Computed values

SnZnSe₂ (space group #160), at a pressure of 1 GPa by LDA (remark: without LO-TO splitting) => maximum zone-center phonon frequency (no LO-TO splitting) 254 cm^-1
WVC₂ (space group #38) by PET-OMat-S (machine-learned potential) (remark: without LO-TO splitting) => maximum zone-center phonon frequency (no LO-TO splitting) 746 cm^-1
GeP₂ (space group #205), at a pressure of 16 GPa by vdW-DF3-opt2 (remark: without LO-TO splitting) => maximum zone-center phonon frequency (no LO-TO splitting) 505 cm^-1
chalcopyrite ZnGeAs2 (space group I-42d), -3% uniaxial strain along [100], other dimensions held by SevenNet-0 (machine-learned potential) (remark: without LO-TO splitting) => maximum zone-center phonon frequency (no LO-TO splitting) 234 cm^-1 [observed: unstrained ZnGeAs2 (I-42d): highest zone-centre phonon 276 cm⁻¹ (room-temperature micro-Raman)]